DFT results

Crystal & Symmetry & System & Theory & Result & measured \\
\hline
Hf2SSe3 & P3m1 & - & GW (G0W0@LDA) & calculated Eg 0.74 eV & Hf2SSe3 (alloy, P-3m1): band gap 1.35 eV (300 K, optical absorption edge) \\
ordered In0.75Ga0.25Se0.5S0.5 & P3m1 & ε_biax = -3% in the (0001) plane & PET-OMat-S+D3(BJ) (machine-learned potential) & cell volume per atom 25.6 A^3/atom & - \\